According to GAM, BaSrCl4 (P4/mmm) has a mean electron effective mass of 0.46 m_e. According to DFT-LDA, CoNi<sub>2</sub>Pd (P4/mmm, tetragonal) ((001) biaxial strain, ε = +2%) has a calculated band gap of 0.00 eV. Measurements on C14H8O2 (P21/c) at ambient pressure find a volume of 9.87 Å³/atom (diffraction). At the r2SCAN+D3(BJ) level, C<sub>14</sub>H<sub>8</sub>O<sub>2</sub> (P2<sub>1</sub>/c, monoclinic) (at p = 1 GPa) shows a volume of 8.9 Å³/atom. At the SG4 level, K<sub>2</sub>AuCuSe<sub>2</sub> (C2/m, monoclinic) (in the unit cell of Rb<sub>2</sub>AuCuSe<sub>2</sub>) shows an elastic Debye temperature of 118.3 K. At the DFT-LDA level, ScIr2Cd (Fm-3m) shows a formation energy of -0.39 eV/atom. At the r2SCAN+rVV10 level, CoPtIr<sub>2</sub>Si<sub>5</sub> (P3m1, trigonal) shows a volume of 14.7 Å³/atom. At the HSE06 hybrid DFT level, Ti<sub>5</sub>Pt<sub>3</sub> (P-4m2, tetragonal) shows a density of states within about 0.2 eV of the Fermi level of 0.405 states/eV per atom. At the HSE06@PBE level, ordered Sn<sub>0.625</sub>Ge<sub>0.375</sub>O (P4mm, tetragonal) (ε<sub>biax</sub> = +2.4% in the (001) plane, all other strains zero) shows a calculated band gap of 1.41 eV. At the r2SCAN meta-GGA level, URuB<sub>4</sub> (Cmmm, orthorhombic) (ε_[001] = +2%, uniaxial) shows a volume of 10.1 Å³/atom. At the PBEsol+DMFT level, SrCuTeO<sub>6</sub> (P-31c, trigonal) shows a calculated band gap of 0.00 eV. At the DFT (PBEsol) level, CoCu3Al6 (P3m1) (-1% uniaxial strain along [1-100]) shows a volume of 14.1 Å³/atom. According to HSE06 hybrid DFT, Zr<sub>4</sub>IrRh<sub>3</sub>As<sub>4</sub> (P-43m, cubic) has a calculated smallest direct gap of 1.679 eV and a hole mass (harmonic mean over directions) of 0.310 m_e.